Crystal; Symmetry; Case; Functional; Remark; Compression modulus [GPa]; observed
ordered Sb2S1.5Te1.5; C2/m; -; PET-OMat-S+D3(BJ) (machine-learned potential); -; 32; -
CdMg3S2Se2; P3m1; at 8 gigapascals; GGA-PBE; -; 80; -
FeMo; Pm-3m; -; revPBE; -; 209; -
Sr2HfRuO6; C2/m; -; MACE-MPA-0 (machine-learned potential); -; 157; -
rock salt zirconium mononitride; Fm-3m; -; AM05; -; 269; bulk modulus 248 GPa
HfCrN2; P4/mmm; -; GGA-PBE; -; 239; -
palladium (Pd); -; -; LDA; -; 235; bulk modulus 181 GPa
ZrSnGe2O8; Cmmm; -; GGA-PBEsol; -; 214; -
CaPb3; Pm-3m; -; GGA-PBEsol; -; 44; -
PbTiO2Se; P4/mmm; -; vdW-DF-cx; -; 116; -
ordered NiP0.5As0.5; C2/m; -; MACE-MPA-0 (machine-learned potential); -; 132; -
GeSn4; R-3m; -; MACE-MPA-0 (machine-learned potential); -; 36; -
PtCoB2; P2_1/m; -; PET-OMat-S (machine-learned potential); -; 250; -
TiTaRe2; Pmmm; -; PET-OMAD-S (machine-learned potential); -; 248; -
HfZrTiN3; P-6m2; -; PET-OMAD-S (machine-learned potential); -; 243; -
ordered Sc0.5Al0.5N; R-3m; -; PET-OMAD-S (machine-learned potential); -; 226; -
Ta3Se4; C2/m; -; PET-OMat-S (machine-learned potential); -; 100; -
MgCdSe2; R3m; on the lattice of MgCdS2; GGA-PBE; -; 80; -
CdNiS2; R3m; -; PET-OMat-S (machine-learned potential); -; 66; -
zinc-blende SnC; F-43m; -; SevenNet-l3i5 (machine-learned potential); -; 129; -
ZrGe3O8; Cmmm; -; GGA-PBEsol; -; 219; -
Ag2AlGaTe4; I-4; -; GGA-PBE; -; 42; -
ordered PbS0.25Se0.75; Pmm2; -; LDA; doubtful; 61; -
B2 ZnTi; -; -; PET-OMat-S (machine-learned potential); -; 111; -